We ran vdW-DF3-opt1 on HfNi4Zn2Ge (space group P4/mmm) and found that its mean atomic volume is 12.7 Å3/atom. When orthorhombic Zr3CuN (space group #63) is calculated with DFT (r2SCAN), the mean atomic volume is 16.6 Å3/atom. When cubic Pb6SiSe8 (space group #216) is calculated with hybrid DFT (HSE06), the mean atomic volume is 40.0 Å3/atom. When Ni3HgAlGa (space group Pmmm) (-1% biaxial strain in the (001) plane) is calculated with DFT (r2SCAN), the mean atomic volume is 12.9 Å3/atom. When SrCa2N2 (space group P-3m1) is calculated with PET-MAD-S 1.6 (machine-learned potential), the mean atomic volume is 18.5 Å3/atom. We ran DFT (r2SCAN) on hexagonal Fe2Zn3Ge (space group #194) and found that its mean atomic volume is 13.8 Å3/atom. We ran hybrid DFT (HSE06) on tetragonal Sr2Sc2O5 (space group #123) (uniaxially strained by -2% along [100]) and found that its mean atomic volume is 14.5 Å3/atom. When 9R perovskite barium metasilicate is calculated with CHGNet 0.3.0 (machine-learned potential), the mean atomic volume is 12.3 Å3/atom. When pyrochlore Lu2V2O7 (space group Fd-3m) (spins alternating (001) planes) is calculated with r²SCAN-L, the mean atomic volume is 11.1 Å3/atom. We ran DFT (PBEsol) on Ti4FeAu3 (space group P4/mmm) (-0.75% biaxial strain in the (110) plane) and found that its mean atomic volume is 15.3 Å3/atom. When orthorhombic Hf3Zr2MnGaSb2 (space group #38) (ferromagnetic (100) planes stacked antiferromagnetically) is calculated with DFT (r2SCAN), the mean atomic volume is 21.4 Å3/atom. We ran DFT (PBEsol) on monoclinic IrNiCu2 (space group #12) and found that its mean atomic volume is 11.9 Å3/atom. When coesite (SiO2) (space group C2/c) (+0.8% biaxial strain in the (010) plane) is calculated with DFT (PBEsol), the mean atomic volume is 11.8 Å3/atom. In the lab, unstrained SiO2 (C2/c) shows a volume of 11.39 Å³/atom (diffraction). We ran DFT (r2SCAN) on monoclinic Nb16AgAu (space group #12) and found that its mean atomic volume is 18.0 Å3/atom. When Sc2Ni6B (space group Fm-3m) (+1.6% uniaxial strain along [110]) is calculated with HSE12s, the mean atomic volume is 11.7 Å3/atom. When chalcopyrite-type zinc germanium diphosphide (uniaxially strained by +2% along [110]) is calculated with DFT (PBEsol), the mean atomic volume is 20.0 Å3/atom. Experimentally, unstrained ZnGeP2 (I-42d) has a volume of 20.05 Å³/atom (diffraction). When tetragonal InAlTe2 (space group #140) (initially I4/mcm) is calculated with PET-MAD-S 1.6 (machine-learned potential), the mean atomic volume is 31.4 Å3/atom. When tetragonal MnCu2Ga (space group #123) is calculated with DFT (PBEsol) (remark: not the ground state; doubtful: it relaxed to a cell whose proportions differ from the given one's by over 8%), the mean atomic volume is 12.2 Å3/atom. We ran SevenNet-l3i5 (machine-learned potential) on rhombohedral AgMnTe2 (space group #160) (remark: not the ground state) and found that its mean atomic volume is 27.6 Å3/atom. We ran DFT (PBEsol) on tetragonal La4O3 (space group #139) (biaxial ε∥ = -1%, (001) plane) and found that its mean atomic volume is 18.9 Å3/atom. When tetragonal NaScSn2O6 (space group #123) is calculated with r²SCAN+rVV10, the mean atomic volume is 12.5 Å3/atom. We ran EAM (force field) on hexagonal Cu3Al (space group #194) (biaxial ε∥ = -1.5%, (10-10) plane) and found that its mean atomic volume is 11.5 Å3/atom. We ran HSE12s+SOC on Sr4Au3Sb (space group I4/mmm) (-2% biaxial strain in the (001) plane) and found that its mean atomic volume is 28.8 Å3/atom. We ran DFT-LDA on tetragonal BaHgAsF (space group #129) and found that its mean atomic volume is 21.8 Å3/atom.